DFT results

DFT-PBEsol run on BZO (BaZrO3) (P4mm), on the lattice of PbZrO3 finished: calculated smallest valence-to-conduction band gap at the same k-point = 3.292 eV [observed: unstrained BaZrO3 (cubic perovskite, Pm-3m): smallest direct gap 4.86 eV (UV-visible transmittance)]
HSE06@PBE run on CsAu3PCl (P3m1) finished: calculated smallest valence-to-conduction band gap at the same k-point = 1.227 eV
HSEsol run on Pb2ScTaO6 (Pmm2) finished: calculated smallest valence-to-conduction band gap at the same k-point = 3.727 eV
WC run on YSc2GaN4 (R-3m), on the lattice of YSc2InN4 finished: calculated smallest valence-to-conduction band gap at the same k-point = 1.441 eV
HSEsol run on TiZrSr2O6 (P4/mmm) finished: calculated smallest valence-to-conduction band gap at the same k-point = 3.927 eV
hybrid DFT (HSE06) run on ZrTiO4 (P-4m2) finished: calculated smallest valence-to-conduction band gap at the same k-point = 4.128 eV [observed: ZrTiO4 (alloy, Pbcn): band gap 3.65 eV (diffuse reflectance at room temperature)]
DFT-PBEsol run on Al2GaInO6 (R3), +3% uniaxial strain along [11-20] finished: calculated smallest valence-to-conduction band gap at the same k-point = 2.692 eV
HSE06@PBE run on MgCdZnTe3 (P3m1) finished: calculated smallest valence-to-conduction band gap at the same k-point = 1.683 eV
GW (G0W0@PBE) run on tetragonal barium titanium oxide (P4mm), -2.4% biaxial strain in the (001) plane finished: calculated smallest valence-to-conduction band gap at the same k-point = 4.276 eV [observed: unstrained BaTiO3 (P4mm): smallest direct gap 3.05 eV (298 K, optical absorption)]
PBE0 run on MoW3Se7Te (Cm) finished: calculated smallest valence-to-conduction band gap at the same k-point = 2.335 eV
GW (G0W0@PBEsol) run on carborundum (SiC) (P-6m2), +2% uniaxial strain along [1-100] finished: calculated smallest valence-to-conduction band gap at the same k-point = 2.575 eV [observed: unstrained SiC (cubic, F-43m): smallest direct gap 6.0 eV (300 K)]
mBJ run on Sn2InCuP4 (I-4) finished: calculated smallest valence-to-conduction band gap at the same k-point = 0.816 eV
SCAN run on magnesium selenide (MgSe) (P63mc), +2.4% shear strain between [11-20] and [1-100] finished: calculated smallest valence-to-conduction band gap at the same k-point = 3.135 eV [observed: unstrained MgSe (zinc blende, F-43m): band gap 4.05 eV (300 K)]
DFT-PBE run on PbZr2SiO8 (I-4m2) finished: calculated smallest valence-to-conduction band gap at the same k-point = 2.232 eV
HSE06@PBE run on InAlN2 (P3m1), -0.75% uniaxial strain along [0001] finished: calculated smallest valence-to-conduction band gap at the same k-point = 2.145 eV [observed: Al0.5In0.5N (alloy, wurtzite, P63mc): optical gap 2.56 eV (film, sputtered on sapphire, degenerate n-type 10^20-10^21 cm-3, Burstein-Moss shifted)]
B3LYP run on lead difluoride (PbF2) (P212121) finished: calculated smallest valence-to-conduction band gap at the same k-point = 6.048 eV [observed: PbF2 (Fm-3m): band gap 5.84 eV (298 K, reflectance)]
DFT-PBEsol run on AlYN2 (P4/mmm), on the lattice of ScAlN2 (remark: doubtful: the gap is so narrow that the bands may be crossed or inverted) finished: calculated smallest valence-to-conduction band gap at the same k-point = 0.216 eV
hybrid DFT (HSE06) run on B3 aluminium phosphide, -2.4% biaxial strain in the (110) plane finished: calculated smallest valence-to-conduction band gap at the same k-point = 4.024 eV [observed: unstrained AlP (F-43m): smallest direct gap 3.6 eV (298 K, at zone centre)]
hybrid DFT (HSE06) run on InRhLi2O4 (P-3m1) finished: calculated smallest valence-to-conduction band gap at the same k-point = 2.071 eV
r2SCANh run on rubidium iodide (RbI) (Pm-3m), on the lattice of KI finished: calculated smallest valence-to-conduction band gap at the same k-point = 5.121 eV [observed: unstrained RbI (rocksalt, Fm-3m): band gap 6.1 eV]
HSE06+D3(BJ) run on ordered AlP0.25As0.75 (P-43m) finished: calculated smallest valence-to-conduction band gap at the same k-point = 2.034 eV
HSE06@PBE run on InPS2Te2 (C2), -2% biaxial strain in the (001) plane finished: calculated smallest valence-to-conduction band gap at the same k-point = 1.030 eV
PW91 run on Ca4ZnO5 (R-3m) finished: calculated smallest valence-to-conduction band gap at the same k-point = 3.518 eV
DFT-PBE run on TiZrCaBaO6 (F-43m) finished: calculated smallest valence-to-conduction band gap at the same k-point = 2.416 eV
DFT-PBEsol run on NbTaO5 (Cmcm) finished: calculated smallest valence-to-conduction band gap at the same k-point = 1.280 eV
hybrid DFT (HSE06) run on Na3As-type trisodium phosphide finished: calculated smallest valence-to-conduction band gap at the same k-point = 1.110 eV
DFT (r2SCAN) run on NaLi2F3 (I4/mmm) finished: calculated smallest valence-to-conduction band gap at the same k-point = 8.206 eV
DFT (r2SCAN) run on Li2NaRbO2 (Pmn21), +1.2% uniaxial strain along [001] finished: calculated smallest valence-to-conduction band gap at the same k-point = 2.071 eV
DFT-PBE run on InScO3 (I4/mcm) finished: calculated smallest valence-to-conduction band gap at the same k-point = 1.372 eV
PBE0 run on mercury oxide (HgO) (Imm2) (remark: doubtful: the step to a band edge, which was taken from another method's bands, may not hold here) finished: calculated smallest valence-to-conduction band gap at the same k-point = 1.390 eV
HSE06@PBE run on NaAlAsI (Fmmm), -0.5% biaxial strain in the (010) plane finished: calculated smallest valence-to-conduction band gap at the same k-point = 2.112 eV
HSE06@PBE run on cubic cesium lead tribromide, -0.75% biaxial strain in the (001) plane finished: calculated smallest valence-to-conduction band gap at the same k-point = 1.771 eV